At the BEEF-vdW level, Na3MoCl6 [P-31c, trigonal] shows a calculated widest gap near the Fermi level of 1.997 eV and a calculated gap between filled and empty levels of 1.997 eV.
Experiment gives undoped GeBi2Te4 (R-3m) a band gap of 0.2 eV. According to rev-vdW-DF2, a Mg dopant on a Bi site (MgBi) in GeBi2Te4 [R-3m, rhombohedral] (substituted fraction x = 1/8) has a calculated widest gap near the Fermi level of 0.759 eV and a calculated gap between filled and empty levels of 0.000 eV.
According to HSE12, a neutral In vacancy (VIn) (next to 4 P) in In2Al3P2Sb3 [Cm, monoclinic] (supercell of 30 atoms) (remark: doubtful: the moment doesn't fit the electron count, so bands are partly filled on this k-mesh) has a calculated widest gap near the Fermi level of 0.279 eV, a calculated gap between filled and empty levels of 0.000 eV, a net spin moment of the cell of 2.492 μB and a largest spin moment on one atom of 0.351 μB.
As measured, undoped Ba3V2O8 (rhombohedral, R-3m) has an optical gap of 4.0 eV (fundamental absorption boundary, optical absorption). According to HSE06 hybrid DFT, Te substituting for V in Ba3V2O8 [R-3m] (25% Te) (remark: doubtful: a missing or small moment may come from starting with too little spin, or none) has a calculated widest gap near the Fermi level of 2.367 eV, a calculated gap between filled and empty levels of 0.000 eV, a net spin moment of the cell of 0.000 μB and a largest spin moment on one atom of 0.000 μB.
As measured, MgO (Fm-3m) has a band gap of 7.83 eV (rock salt). At the optB86b-vdW level, periclase (MgO) shows a calculated widest gap near the Fermi level of 4.791 eV and a calculated gap between filled and empty levels of 4.791 eV.
At the HSE06 hybrid DFT level, Si substituting for As in Ga4N3As [Pm] (1 in 4) shows a calculated widest gap near the Fermi level of 0.759 eV and a calculated gap between filled and empty levels of 0.000 eV.
When undoped Sr2TiO4 (K2MgF4-type layered perovskite, I4/mmm) is measured, the band gap is 3.46 eV (powder, diffuse reflectance spectroscopy). According to HSE06 hybrid DFT, a Lu dopant on a Sr site (LuSr) in K2NiF4-type Sr2TiO4 (substituted fraction x = 1/10) has a calculated widest gap near the Fermi level of 3.377 eV and a calculated gap between filled and empty levels of 0.000 eV.
According to HSE06 hybrid DFT, a neutral Te vacancy (site 1 of 2) in Zn4SSeTe2 [I-4] (32-atom cell) has a calculated widest gap near the Fermi level of 2.363 eV and a calculated gap between filled and empty levels of 2.363 eV.
At the DFT (PBEsol) level, KInCl3 [R-3] shows a calculated widest gap near the Fermi level of 1.967 eV and a calculated gap between filled and empty levels of 1.967 eV.
According to HSE06 hybrid DFT, a Ge dopant on a Si site (GeSi) in a sheet of SiP (substituted fraction x = 1/32) has a calculated widest gap near the Fermi level of 2.105 eV and a calculated gap between filled and empty levels of 2.105 eV.
According to mBEEF, a neutral Se vacancy (next to 1 Y) in CaYSe2F [P4/nmm] (30-atom cell) has a calculated widest gap near the Fermi level of 0.524 eV and a calculated gap between filled and empty levels of 0.000 eV.
According to HSE06 hybrid DFT, MgCd4Zn3S8 [Pm, monoclinic] has a calculated widest gap near the Fermi level of 2.481 eV and a calculated gap between filled and empty levels of 2.481 eV.
At the DFT (PBEsol) level, a Ba dopant on a Cs site (BaCs) in Cs2AgF5 [P4/mmm, tetragonal] (Ba doping level: 12.5%) (remark: doubtful: the cells may be in different spin or electronic states, so their differences needn't come from the stated change) shows a calculated widest gap near the Fermi level of 3.477 eV and a calculated gap between filled and empty levels of 0.000 eV.
At the HSEsol level, a neutral Ge antisite on the Ca site (GeCa) in Ca4GeSe5 [I4, tetragonal] (supercell of 30 atoms) shows a calculated widest gap near the Fermi level of 2.697 eV and a calculated gap between filled and empty levels of 2.697 eV.
According to HSE06 hybrid DFT, a Na dopant on a Sr site (NaSr) in SrCaHgP2 [Cmc21, orthorhombic] (substituted fraction x = 1/6) has a calculated widest gap near the Fermi level of 1.139 eV and a calculated gap between filled and empty levels of 0.000 eV.
At the LAK level, a neutral Mg antisite on the In site (MgIn) (site 2 of 2) in MgIn2SnO6 [R3, rhombohedral] (supercell of 40 atoms) shows a calculated widest gap near the Fermi level of 2.858 eV and a calculated gap between filled and empty levels of 0.000 eV.
According to DFT (PBEsol), SrLa2RuO6 [R-3] (remark: doubtful) has a calculated widest gap near the Fermi level of 1.705 eV.
As measured, GaS (3-layer polytype, R-3m) has a band gap of 2.55 eV (film, room-temperature photoluminescence). According to DSH, GaS [R-3m] has a calculated widest gap near the Fermi level of 2.955 eV and a calculated gap between filled and empty levels of 2.955 eV.
According to r2SCANh, a La dopant on a Sr site (LaSr) in åkermanite-type Sr2CuSi2O7 (substituted fraction x = 1/8) has a calculated widest gap near the Fermi level of 1.806 eV, a calculated gap between filled and empty levels of 0.000 eV, a net spin moment of the cell of 3 μB and a largest spin moment on one atom of 0.680 μB.
According to HSE06 hybrid DFT, Ag3MnP2O8 [P-1, triclinic] has a calculated widest gap near the Fermi level of 2.860 eV, a calculated gap between filled and empty levels of 2.860 eV and a largest spin moment on one atom of 3.491 μB.
At the HSE06 hybrid DFT level, Cl substituting for Br (site 1 of 3) in Rb2CuBr3 [Pnma] (1 in 24) shows a calculated widest gap near the Fermi level of 3.565 eV and a calculated gap between filled and empty levels of 3.565 eV.
According to r2SCAN meta-GGA, a neutral S vacancy (VS) in RbFeS2O8 [P-3, trigonal] (supercell of 36 atoms) (remark: not the ground state; doubtful: two programs disagree under PBEsol) has a calculated widest gap near the Fermi level of 1.088 eV and a calculated gap between filled and empty levels of 1.088 eV.
At the optB88-vdW level, InGa6P3As4 [P1, triclinic] shows a calculated widest gap near the Fermi level of 0.540 eV and a calculated gap between filled and empty levels of 0.540 eV.
According to HSE06 hybrid DFT, Cd substituting for Tl in TlO4Br [Pnma] (1 in 4) has a calculated widest gap near the Fermi level of 1.968 eV and a calculated gap between filled and empty levels of 0.000 eV.
At the HSE06@PBE level, MgZnSiO4 [Cm, monoclinic] shows a calculated widest gap near the Fermi level of 4.184 eV and a calculated gap between filled and empty levels of 4.184 eV.
According to HSE06 hybrid DFT, a neutral Se vacancy in CdHgZn2Se4 [P-42m] (32-atom cell) has a calculated widest gap near the Fermi level of 1.994 eV and a calculated gap between filled and empty levels of 1.994 eV.
According to HSE06 hybrid DFT, a Bi dopant on a Ge site (BiGe) (site 2 of 2) in MgSnGe2O6 [R3, rhombohedral] (substituted fraction x = 1/8) has a calculated widest gap near the Fermi level of 2.699 eV, a calculated gap between filled and empty levels of 0.000 eV and a largest spin moment on one atom of 0.111 μB.
According to HSE06 hybrid DFT, an Al dopant on an In site (AlIn) in InGa4BAs6 [P-4m2, tetragonal] (substituted fraction x = 1/4) has a calculated widest gap near the Fermi level of 1.050 eV and a calculated gap between filled and empty levels of 1.050 eV.
Experimentally, LiNbO3 (R3c) has an optical gap of 3.94 eV (ferroelectric, congruent, UV-VIS absorption). According to DD-RSH-CAM, ferroelectric LiNbO3 [R3c, rhombohedral] has a calculated widest gap near the Fermi level of 5.933 eV and a calculated gap between filled and empty levels of 5.933 eV.
According to HSE06 hybrid DFT, a Ni dopant on an Ag site (NiAg) in AgNCO [P21/m, monoclinic] (substituted fraction x = 1/8) has a calculated widest gap near the Fermi level of 2.662 eV, a calculated gap between filled and empty levels of 2.662 eV, a net spin moment of the cell of 1 μB and a largest spin moment on one atom of 0.944 μB.
In experiments on undoped InSe (P63/mmc), the band gap is 1.27 eV (300 K, optical absorption). At the HSE06+D3(BJ) level, Au substituting for In in beta-InSe [P63/mmc] (1 in 16) shows a calculated widest gap near the Fermi level of 0.547 eV and a calculated gap between filled and empty levels of 0.427 eV.
At the DSH level, F substituting for O (4-fold site) in M-type GdTaO4 [C2/c] (6.25% F) shows a calculated widest gap near the Fermi level of 5.178 eV, a calculated gap between filled and empty levels of 1.034 eV and a largest spin moment on one atom of 6.986 μB.